First-principles data

Formula  Symmetry  Case  Method  Calculated band gap [eV]  measured
Ga4SbAs3  Pm  -  hybrid DFT (HSE06)  0.51  GaAs0.75Sb0.25 (alloy, F-43m): band gap 1.08 eV (film, 300 K, photoemission)
C6H9N5Pd  P-1  at 8 GPa  HSE06+D3(BJ)  4.12  -
Sc2Ti2O7  Fd-3m  under 16 GPa  mBJ  3.60  -
Sr2SnF8  C2/m  -  hybrid DFT (HSE06)  6.72  -
BClBrI  P21/m  (010)-plane biaxial strain: +0.5%  GW (G0W0 from HSE06)  6.63  -
CsPbInCl6  P312  +1.5% biaxial strain parallel to (0001), zero out-of-plane strain  hybrid DFT (HSE06)  4.65  -
SnPb2Si13  P-42m  -  hybrid DFT (HSE06)  0.23  -
C26H16O2  P21/c  under 1.5 GPa  vdW-DF2  1.83  -
NpSi  P21/m  (100)-plane biaxial strain: +3%  MS-B86bl  0.00  -
C10H6N2O4  P-1  under 3 GPa  optPBE-vdW  1.75  -
CrAu2  I4/mmm  -  BLYP  0.00  -
chalcopyrite cadmium silicon arsenide  -  -  WC  0.54  band gap 1.6 eV
HfTiP  P-62m  +1% uniaxial strain along [11-20], other dimensions held  PBEsol+SOC  0.00  -
Nb6NiBi2  P-62m  -  HISS  0.00  -
CuSi2  Fm-3m  -  hybrid DFT (HSE06)  0.00  -
SbN9  R-3  -  HSE06+D3  3.89  -